ordered Ta0.6Nb0.4C [I4/mmm, tetragonal] by DFT-r2SCAN (remark: doubtful) => N(E) within ~0.4 eV of EF 0.324 states/eV per atom
zirconium nitride [Immm, orthorhombic] by WC => N(E) within ~0.4 eV of EF 0.325 states/eV per atom
TiTaCN [P4/mmm, tetragonal], neutral tantalum vacancy, 32 atoms per supercell by DFT-PBEsol => N(E) within ~0.4 eV of EF 0.347 states/eV per atom
ordered GeTe0.25S0.75Se, 2D slab by DFT-PBE => N(E) within ~0.4 eV of EF 0.294 states/eV per atom
CoSrO2 [P3121, trigonal] by DFT-r2SCAN => N(E) within ~0.4 eV of EF 0.311 states/eV per atom, spin polarization around the Fermi energy -99.35 %, maximum spin magnetic moment on a single atom 2.279 Bohr magnetons
alpha-iron, substitutional molybdenum, 1-in-32 replacement by DFT-PBE (remark: doubtful) => N(E) within ~0.4 eV of EF 0.850 states/eV per atom, spin polarization around the Fermi energy 25.85 %, net μ_spin per cell 67.12 Bohr magnetons, maximum spin magnetic moment on a single atom 2.451 Bohr magnetons
AlCu2Ag [P3m1, trigonal] by DFT-PBE => N(E) within ~0.4 eV of EF 0.317 states/eV per atom
Cd2SbAuTe5 [P3m1, trigonal], neutral tellurium-on-antimony antisite defect, 36 atoms per supercell by PBE+D3(BJ) => N(E) within ~0.4 eV of EF 0.437 states/eV per atom
B20 manganese monosilicide by DFT-PBEsol => N(E) within ~0.4 eV of EF 0.769 states/eV per atom, spin polarization around the Fermi energy -20.55 %, maximum spin magnetic moment on a single atom 0.959 Bohr magnetons; vs experiment: ordered moment 0.4 μB (cubic B20, for Mn, 0 K)
MnPdAs [P31m], neutral Pd-on-As antisite (next to 6 Mn and 3 Pd), 27-atom cell by SCAN => N(E) within ~0.4 eV of EF 0.417 states/eV per atom, spin polarization around the Fermi energy -8.45 %, net μ_spin per cell 36.64 Bohr magnetons, maximum spin magnetic moment on a single atom 4.188 Bohr magnetons
CuCd3Th8 [P422, tetragonal] by DFT-PBEsol => N(E) within ~0.4 eV of EF 1.219 states/eV per atom
Z phase (CrNbN) by DFT-r2SCAN => N(E) within ~0.4 eV of EF 0.376 states/eV per atom
Ag2Sr [Imma, orthorhombic], lanthanum-on-strontium substitution, with 12.5% lanthanum by DFT-PBEsol => N(E) within ~0.4 eV of EF 0.457 states/eV per atom
C54 TiSi2 [Fddd], Mn substituting for Ti, under -3% of biaxial strain in the (010) plane, 1 in 12 by DFT-PBE (remark: doubtful: the average over energy may be far from the value at the Fermi level itself, and can even change the other way) => N(E) within ~0.4 eV of EF 0.346 states/eV per atom
ordered Hf0.75Zr0.25N [P4/mmm, tetragonal], oxygen-on-nitrogen substitution (next to 2 Hf and 4 Zr), 1-in-16 replacement by TPSS => N(E) within ~0.4 eV of EF 0.328 states/eV per atom
SnSi4C3Ge2 [P3m1, trigonal], neutral tin-on-silicon antisite defect (site 3 of 4), 30 atoms per supercell by GFN1-xTB (tight binding) => N(E) within ~0.4 eV of EF 0.152 states/eV per atom
zinc blende Sn0.5Ge0.5, boron-on-tin substitution, 1-in-16 replacement by DFT-PBEsol (remark: doubtful) => N(E) within ~0.4 eV of EF 0.119 states/eV per atom
Mo2Nb2CN3 [P3m1, trigonal] by DFT-PBE => N(E) within ~0.4 eV of EF 0.279 states/eV per atom
WTi3 [Fm-3m, cubic] by DFT-PBE => N(E) within ~0.4 eV of EF 1.796 states/eV per atom
Pb3C2Ge [P3m1, trigonal] by PBEsol+D3(BJ) => N(E) within ~0.4 eV of EF 0.256 states/eV per atom
cubic palladium diselenide by PW91 => N(E) within ~0.4 eV of EF 0.564 states/eV per atom
body-centered cubic cobalt by DFT-PBEsol => N(E) within ~0.4 eV of EF 1.443 states/eV per atom, spin polarization around the Fermi energy -77.59 %, maximum spin magnetic moment on a single atom 1.713 Bohr magnetons; vs experiment: Co (Im-3m): ordered moment 1.7 μB (film, for Co)
Pd2NiCoGe2Si2 [Pm, monoclinic] by DFT-PBEsol => N(E) within ~0.4 eV of EF 0.342 states/eV per atom, alloy formation enthalpy from the Pm parent compounds CoNi3Ge2Si2 and CoPd3Ge2Si2 41.45 meV per atom
Ir2AgCu2Al5 [Cm] by DFT-r2SCAN => N(E) within ~0.4 eV of EF 0.333 states/eV per atom